| Crystal | Symmetry | System | expt. | Method | Remark | Result |
|---|---|---|---|---|---|---|
| GeS<sub>2</sub> | Pmc2<sub>1</sub> | - | - | r²SCAN | - | electronic permittivity by r2SCAN 5.31 |
| Cs<sub>2</sub>RbVTe<sub>4</sub> | Pnma | - | - | r2SCAN+rVV10 | - | calculated band gap 1.12 eV |
| AlBP<sub>2</sub> | I-42d | - | - | r²SCAN | - | volume 15.7 Å³/atom |
| Sr<sub>6</sub>AuAl<sub>7</sub>O<sub>16</sub> | I-42d | - | - | r²SCAN | - | net magnetic moment 0.00 μB/atom |
| Tl<sub>2</sub>CuCdScTe<sub>4</sub> | C2/m | - | - | Boltzmann equation in r2SCAN | - | mean lattice thermal conductivity at 300 K by the Boltzmann equation in r2SCAN 0.31 W/(m K); lattice thermal conductivity in its worst direction at 300 K by the Boltzmann equation in r2SCAN 0.17 W/(m K); ratio of the best direction's lattice thermal conductivity to the worst's at 300 K by the Boltzmann equation in r2SCAN 2.93; mean width of the phonons, as a share of their frequency, at 300 K by the Boltzmann equation in r2SCAN 6.54 %; share of the lattice thermal conductivity that is tunnelling between modes at 300 K by the Boltzmann equation in r2SCAN 36.51 % |
| IrAlSi<sub>6</sub> | R-3 | - | - | r²SCAN | - | bulk modulus 110 GPa |
| Cd<sub>3</sub>In | Cmcm | - | - | r2SCAN+rVV10 | - | net magnetic moment 0.00 μB/atom |
| OsTeSe | P2<sub>1</sub>3 | no spin | - | HSE | - | formation energy -0.28 eV/atom |
| CdI2-type CoO<sub>2</sub> | - | - | - | r2SCAN+U+rVV10 | - | bulk modulus 78 GPa |
| Rb3Ca2VMo2O12 | Cc | - | - | HSE | - | lattice thermal conductivity in its best direction at 300 K by the Boltzmann equation in HSE06 0.88 W/(m K) |
| Ba<sub>3</sub>SrSi<sub>4</sub> | Pmm2 | - | - | r2SCAN, from the optical spectrum | - | plasma energy of the free electrons 1.79 eV |
| HfTaWGe | Cmcm | - | - | r²SCAN | - | density 14.58 g/cm³; energy above competing phases 71 meV/atom; cohesive energy 6.97 eV/atom; states at Fermi level 0.39 per eV per atom |
| ScHf<sub>2</sub>Ir<sub>2</sub>PtSnBiTe | Imm2 | - | - | r²SCAN | - | volume 21.5 Å³/atom |
| C6Cl6 | P21/c | (10-2) surface | - | r2SCAN+rVV10 | - | surface energy 0.13 J/m2 |
| GaSi<sub>2</sub> | R-3m | - | - | r²SCAN | - | density 3.35 g/cm³; energy above competing phases 103 meV/atom; cohesive energy 3.96 eV/atom; states at Fermi level 0.16 per eV per atom |
| Zn<sub>3</sub>H<sub>2</sub>I<sub>4</sub> | Fdd2 | - | - | HSE | - | calculated band gap 4.35 eV |
| Na<sub>2</sub>ZnSn<sub>4</sub>Ge(1 0 5) | I-42d | - | - | r²SCAN | may be polar | surface energy 0.57 J/m2 |
| Ca<sub>3</sub>B<sub>7</sub>C<sub>11</sub> | Amm2 | - | - | r²SCAN | - | density 2.24 g/cm³; cohesive energy 6.62 eV/atom; states at Fermi level 0.215 per eV per atom |
| Nb<sub>4</sub>Ga<sub>2</sub>C | Fd-3m | - | - | r²SCAN | - | shear modulus 111 GPa; Young's modulus 281 GPa |
| TaRe<sub>2</sub>Al | Fm-3m | spin-orbit: if heavy | - | the Boltzmann equation for a metal (r2SCAN, scaled by Ziman's formula, with PBEsol's spin-orbit correction) | - | phonon-limited resistivity at 77 K by Ziman's formula in r2SCAN, with any correction for spin-orbit coupling 2.52 μΩ cm |
| BaW<sub>2</sub>O<sub>6</sub> | C2/m | - | - | Boltzmann equation in r2SCAN+U | - | share of the lattice thermal conductivity that is tunnelling between modes at 300 K by the Boltzmann equation in r2SCAN+U 6.09 %; mean width of the phonons, as a share of their frequency, at 300 K by the Boltzmann equation in r2SCAN+U 2.29 % |
| CuGa3P2S2 | Pm | - | - | r²SCAN | - | bulk modulus 83 GPa |
| MoO3 | P-1 | - | MoO3 (orthorhombic alpha-MoO3, Pnma): band gap 3.2 eV | r2SCANh | - | calculated band gap 2.70 eV |
| AlNSO<sub>5</sub>F<sub>2</sub> | C2/m | - | - | a learned potential, harmonic, on a structure that the potential relaxed and DFT didn't | - | lowest optical phonon at Γ (negative if imaginary) by a learned potential -11 cm⁻¹; highest phonon at Γ without the LO shift by a learned potential 2356 cm⁻¹; lowest phonon among the waves that double the cell (negative if imaginary) by a learned potential -45 cm⁻¹; most imaginary phonon (negative, or 0 if there is none) by a learned potential -55 cm⁻¹; top of the phonon spectrum by a learned potential 2360 cm⁻¹ |